Calculated properties

Within r²SCAN, Zr$_{3}$PdPt$_{2}$Zn$_{2}$Al in #38 is found to have a volume of 17.4 A^3/atom.

Within r²SCAN, Yb$_{3}$Ni in #62 is found to have a volume of 26.0 A^3/atom.

Within r2SCAN+rVV10, Ti$_{3}$Sn$_{5}$S$_{12}$ in #6 is found to have a volume of 22.1 A^3/atom.

Within r2SCAN+rVV10, CaCuCrTe$_{3}$ in #11 is found to have a volume of 25.0 A^3/atom.

Within r2SCAN+rVV10, CH$_{3}$NH$_{3}$AsO$_{2}$·H$_{2}$O in #4 is found to have a volume of 9.2 A^3/atom. As measured, it has a volume of 9.49 Å³/atom (100 K, diffraction).

Within r2SCAN+U, CrSn$_{2}$O$_{5}$ in #2 is found to have a volume of 12.3 A^3/atom.

Within r2SCAN+U, Cs$_{2}$USBr$_{5}$ in #107 is found to have a volume of 37.7 A^3/atom.

KCaSbCl6 in P312 was studied in r2SCAN+rVV10, where its volume equals 30.7 A^3/atom.

Y$_{3}$Pd$_{4}$ in #148 was studied in r²SCAN, where its volume equals 20.6 A^3/atom.

Within r²SCAN, PbCu$_{2}$F$_{6}$ in #12 is found to have a volume of 14.6 A^3/atom.

Within r²SCAN, Ca$_{2}$CuAg$_{3}$ in #69 is found to have a volume of 22.4 A^3/atom.

Li5AlO4 in Pbca was studied in r²SCAN, where its volume equals 9.1 A^3/atom. In the lab, Li5AlO4 (Pmmn) shows a volume of 9.35 Å³/atom (diffraction).